{"formula": "AlAgLi2N2", "sg": "Pmn21", "xc": "DFT-PBE", "atomic volume [Å³ per atom]": 11}
{"formula": "VHfCN", "sg": "R3m", "xc": "PET-MAD-S 1.6 (machine-learned potential)", "atomic volume [Å³ per atom]": 10}
{"formula": "Na2SO", "sg": "P31m", "xc": "SevenNet-0 (machine-learned potential)", "atomic volume [Å³ per atom]": 18}
{"formula": "Fe2PtPdNi8", "sg": "Pm", "case": "-3% uniaxial strain along [001]", "xc": "EAM (force field)", "atomic volume [Å³ per atom]": 11}
{"formula": "RuTaS4", "sg": "P21/c", "xc": "DFT-r2SCAN", "atomic volume [Å³ per atom]": 17}
{"formula": "cubic perovskite HgCsF3", "sg": "Pm-3m", "xc": "PBE+D4", "atomic volume [Å³ per atom]": 20, "experiment": "volume 19.09 Å³/atom (diffraction)"}
{"formula": "Al3Ga3NSb5", "sg": "P3m1", "xc": "DFT-PBE", "atomic volume [Å³ per atom]": 27}
{"formula": "zinc-blende TiC", "sg": "F-43m", "xc": "DFT-r2SCAN", "atomic volume [Å³ per atom]": 13, "experiment": "TiC (Fm-3m): volume 10.13 Å³/atom (diffraction)"}
{"formula": "Pb2HfTiO6", "sg": "I4/m", "case": "-0.8% biaxial strain in the (001) plane", "xc": "PET-MAD-S 1.6+D3(BJ) (machine-learned potential)", "atomic volume [Å³ per atom]": 13}
{"formula": "GeSi3O8", "sg": "C2", "xc": "rigid-ion Morse (force field)", "atomic volume [Å³ per atom]": 14}
{"formula": "Ge2SiN4", "sg": "P21/m", "case": "+0.8% biaxial strain in the (001) plane", "xc": "PET-OMAD-S+D3(BJ) (machine-learned potential)", "atomic volume [Å³ per atom]": 12}
{"formula": "ZnNi2Ge", "sg": "Fm-3m", "case": "at 3 GPa", "xc": "DFT-r2SCAN", "atomic volume [Å³ per atom]": 12}
{"formula": "MoCaS2Cl", "sg": "I-4m2", "xc": "DFT (LDA)", "atomic volume [Å³ per atom]": 23}
{"formula": "WSnO5", "sg": "Pmm2", "case": "at 8 GPa", "xc": "MACE-MPA-0 (machine-learned potential)", "atomic volume [Å³ per atom]": 14}
{"formula": "Ge5Si3", "sg": "Cm", "case": "+2% biaxial strain in the (001) plane", "xc": "optB88-vdW", "atomic volume [Å³ per atom]": 23}
{"formula": "ZnGe2SnO5", "sg": "P3m1", "xc": "rVV10", "atomic volume [Å³ per atom]": 15}
{"formula": "Mg2SSe", "sg": "P-4m2", "case": "-0.8% uniaxial strain along [001]", "xc": "r²SCAN+D3(BJ)", "atomic volume [Å³ per atom]": 24}
{"formula": "CuLiS", "sg": "F-43m", "case": "at 12 GPa", "xc": "PET-OMAD-S (machine-learned potential)", "atomic volume [Å³ per atom]": 12}
{"formula": "6H-ZnSe", "sg": "P63mc", "case": "started as P63mc", "xc": "vdW-DF2", "atomic volume [Å³ per atom]": 25, "experiment": "ZnSe (F-43m): volume 22.76 Å³/atom (diffraction)"}
{"formula": "CoRuMoNb", "sg": "Pmmm", "case": "+0.5% biaxial strain in the (100) plane", "xc": "DFT (LDA)", "atomic volume [Å³ per atom]": 14}
{"formula": "Hg6Si2O7", "sg": "C2/m", "case": "+1% uniaxial strain along [010]", "xc": "CHGNet 0.3.0 (machine-learned potential)", "atomic volume [Å³ per atom]": 19, "experiment": "unstrained Hg6Si2O7 (C2/m): volume 16.74 Å³/atom (diffraction)"}
{"formula": "NiCo2VSi2", "sg": "Pmc21", "case": "+1.6% biaxial strain in the (001) plane", "xc": "DFT-PBE", "atomic volume [Å³ per atom]": 12}
{"formula": "CoCu3", "sg": "Cmmm", "xc": "EAM (force field)", "atomic volume [Å³ per atom]": 12}
{"formula": "Ga2Al3As4Sb", "sg": "R3m", "case": "+3.6% biaxial strain in the (10-10) plane", "xc": "DFT-PBE", "atomic volume [Å³ per atom]": 26}
{"formula": "GeSb2Te4", "sg": "I-4m2", "xc": "DFT-PBEsol", "atomic volume [Å³ per atom]": 31}
{"formula": "CrVO4", "sg": "Pmn21", "xc": "DFT-PBEsol", "atomic volume [Å³ per atom]": 10, "experiment": "CrVO4 (Cmcm): volume 11.38 Å³/atom (diffraction)"}
{"formula": "HfSn2TiO8", "sg": "C2/m", "xc": "DFT-PBEsol", "atomic volume [Å³ per atom]": 12}
{"formula": "NbNi", "sg": "R-3m", "xc": "DFT (LDA)", "atomic volume [Å³ per atom]": 14}
{"formula": "MoCaPb2O6", "sg": "Fm-3m", "xc": "PET-OMAD-S (machine-learned potential)", "atomic volume [Å³ per atom]": 14}
{"formula": "MgB2Br8", "sg": "P-3m1", "case": "at 4 GPa", "xc": "PET-OMat-S+D3(BJ) (machine-learned potential)", "atomic volume [Å³ per atom]": 23}
{"formula": "Co4RuSi10", "sg": "R-3m", "case": "+1.5% uniaxial strain along [0001]", "xc": "PET-OMat-S (machine-learned potential)", "atomic volume [Å³ per atom]": 13}
{"formula": "hcp Al", "sg": "P63/mmc", "case": "-1% biaxial strain in the (0001) plane", "xc": "DFT-PBEsol", "atomic volume [Å³ per atom]": 16, "experiment": "unstrained Al (Fm-3m): volume 16.60 Å³/atom (diffraction)"}